{"formula": "PtReS₂Te₂", "sg": "Imm2", "case": "-1% (100) biaxial strain", "xc": "DFT-PBEsol", "computed band gap [eV]": 0.00}
{"formula": "orthorhombic SnAg₃", "case": "-0.75% (001) biaxial strain", "xc": "DFT-PBE", "mean density of states in a window of roughly ±0.2 eV centred on EF [states/eV per atom]": 0.298, "⟨σ∥⟩ (tension positive) [GPa]": -0.476}
{"formula": "Ti₄CN₃", "sg": "P-3m1", "xc": "DFT-PBEsol", "ρ [g/cm3]": 5.301, "average nearest-neighbour interatomic distance [Å]": 2.103, "lattice parameter along the a axis [Å]": 2.964, "lattice parameter c [Å]": 10.11, "average nearest-neighbor distance at the 6-coordinate Ti site [Å]": 2.128}
{"formula": "Si5GeN8", "sg": "Pm", "case": "+1.5% uniaxial strain along [100]", "xc": "DFT-PBEsol", "E_strained − E_unstrained [meV per atom]": 1.786, "uniaxial stress (+ tensile, − compressive) [GPa]": 3.995}
{"formula": "NiPdFe₂", "sg": "P4/mmm", "xc": "vdW-DF-C09", "total magnetic moment per atom [μ_B/atom]": 1.62}
{"formula": "HfTi7Si8", "sg": "Pmmm", "xc": "vdW-DF2", "formation energy per atom [eV/atom]": -0.24}
{"formula": "calcium dibromide", "case": "sheet", "xc": "RPBE", "E_vac − E_CBM [eV]": 2.39}
{"formula": "ordered Mg₀.₅Zn₀.₅O", "sg": "P-6m2", "case": "-0.5% (10-10) biaxial strain", "xc": "PET-OMAD-S (machine-learned potential)", "E_strained − E_unstrained [meV per atom]": 0.293, "⟨σ∥⟩ (tension positive) [GPa]": -0.832}
{"formula": "ScAl3O6", "sg": "R-3", "xc": "DFT-PBE", "computed band gap [eV]": 5.08}
{"formula": "NiPt₂IrSi₄", "sg": "Pm", "xc": "WC", "mean density of states in a window of roughly ±0.2 eV centred on EF [states/eV per atom]": 0.262}
{"formula": "NiMn₂O₃", "sg": "P-3m1", "xc": "DFT-PBE", "formation energy per atom [eV/atom]": -1.08}
{"formula": "orthorhombic thallium monoiodide", "xc": "rev-vdW-DF2", "Hill shear modulus [GPa]": 7.39, "VRH Young's modulus [GPa]": 19.27, "Poisson's ratio from the Hill-averaged bulk and shear moduli": 0.305}
{"formula": "B1 hafnium(IV) carbide", "xc": "DFT-PBEsol", "mean density of states in a window of roughly ±0.2 eV centred on EF [states/eV per atom]": 0.143}
{"formula": "Zn₂AgCo", "sg": "P4/mmm", "case": "-0.5% (001) biaxial strain", "xc": "PW91", "mean Fermi speed [10⁵ m/s]": 4.593}
{"formula": "GeSiN2O", "sg": "Cm", "xc": "DFT-PBEsol", "electron effective mass m* [m0]": 0.45}
{"formula": "ScGaO₃", "sg": "C2/m", "xc": "DFT-PBE", "average nearest-neighbor distance at the 6-coordinate Sc site [Å]": 2.138}
{"formula": "carbon", "sg": "Fd-3m", "case": "-2% (001) biaxial strain", "observed": "unstrained C (Fd-3m): volume 5.67 Å³/atom (diffraction)", "xc": "GFN1-xTB (tight binding)", "cell volume per atom [Å3/atom]": 5.4}
{"formula": "silver monochloride", "sg": "P6₃mc", "observed": "AgCl (Fm-3m): bulk modulus 44 GPa", "xc": "GFN1-xTB (tight binding)", "incompressibility [GPa]": 41}
{"formula": "LaOBiS₂", "case": "sheet, ε_biax = +0.8% in plane", "xc": "revPBE+D3(BJ)", "IP [eV]": 5.20}
{"formula": "CoPt₅Si₂Ge", "sg": "Amm2", "xc": "DFT-PBEsol", "cell volume per atom [Å3/atom]": 14.1}
{"formula": "ordered Ge₀.₈₇₅Si₀.₁₂₅", "sg": "C2/m", "case": "-0.5% (001) biaxial strain", "xc": "HSE06@PBE", "computed direct band gap [eV]": 0.706}
{"formula": "tetragonal dimolybdenum nitride", "observed": "formation enthalpy -81.9 kJ/mol (at 298 K, by combustion calorimetry)", "xc": "PBE+rVV10L", "remark": "doubtful: it includes the strain energy of another functional's geometry", "formation energy per atom [eV/atom]": -0.35}
{"formula": "aluminium trichloride", "sg": "C2/m", "xc": "DFT (LDA)", "computed band gap [eV]": 4.89}
{"formula": "mercury thioindate", "sg": "I-4", "xc": "AM05", "electron effective mass m* [m0]": 0.17}
{"formula": "TaVO5", "sg": "P21/m", "case": "at 20 GPa", "xc": "DFT-r2SCAN", "computed band gap [eV]": 1.96}
{"formula": "MoAlGeN", "sg": "P-6m2", "case": "external pressure of 1.5 GPa", "xc": "rev-vdW-DF2", "mean density of states in a window of roughly ±0.2 eV centred on EF [states/eV per atom]": 0.514}
{"formula": "Cu2O", "sg": "Pn-3m", "observed": "electron mass 0.985 m_e (cuprite, time-resolved cyclotron resonance)", "xc": "DFT-r2SCAN", "electron effective mass m* [m0]": 0.92}
{"formula": "silver metagermanate", "sg": "Cmc2₁", "observed": "Ag2GeO3 (phase not stated): band gap 1.8 eV", "xc": "DFT-PBEsol", "computed band gap [eV]": 0.00}
{"formula": "TiCoSbO₆", "sg": "P4₂nm", "xc": "DFT-r2SCAN", "maximum atom-resolved spin moment [Bohr magnetons]": 3.060}
{"formula": "Ru₂Pb₂O₅", "sg": "P4/mmm", "xc": "DFT-PBE", "cell volume per atom [Å3/atom]": 14.0}
{"formula": "In₂HgAs₂Br₂", "sg": "C2", "case": "strained +2.25% in shear between [001] and [010]", "xc": "DFT-PBE", "computed direct band gap [eV]": 1.406}
{"formula": "InSc₂Y₃N₆", "sg": "Cm", "xc": "DFT-PBEsol", "minimum first-shell distance around In [Å]": 2.283, "first-shell In bond distance (max.) [Å]": 2.470}